First-principles data

Crystal & Symmetry & System & Theory & Result & expt. \\
\hline
MgAu5As & P4/mmm & - & DFT (PBEsol) & lowest optical phonon at the zone centre (negative if imaginary) 51.56 cm⁻¹ & - \\
KTlPb2Cl6 & R3 & +2% (10-10) biaxial strain & DFT (r2SCAN) & lowest optical phonon at the zone centre (negative if imaginary) 38.22 cm⁻¹; mean electronic relative permittivity 3.489; long-wavelength refractive index (mean over directions) 1.868 & - \\
Ti2HfZn3 & P4/mmm & - & PBEsol+DMFT & largest lasting moment of a d shell in the paramagnet 0.166 μB; largest instantaneous moment of a d shell 1.740 μB; mass enhancement of the quasiparticles 1.203 & - \\
Zn2SiO4 & I-42m & +1% uniaxial strain along [001] & DFT-LDA & energy relative to the unstrained cell 0.124 meV/atom; uniaxial stress, positive in tension 0.346 GPa & - \\
ordered Ba0.5Sr0.5MgSe0.5S1.5 & Pmm2 & - & r²SCAN+D3(BJ) & static dielectric constant 15.2 & - \\
KLiZnSe2 & I-4m2 & - & DFT (PBEsol) & formation energy -1.06 eV/atom & - \\
α-quartz SiO2 & P3221 & +1% uniaxial strain along [0001] & hybrid DFT (HSE06) & calculated smallest direct gap 8.081 eV & unstrained SiO2 (P42/mnm): optical gap = 8.75 eV (single crystal, 290 K, optical absorption threshold) \\
RbCdBiBr3Cl3 & P1 & - & DFT (PBEsol) & formation energy -1.24 eV/atom & - \\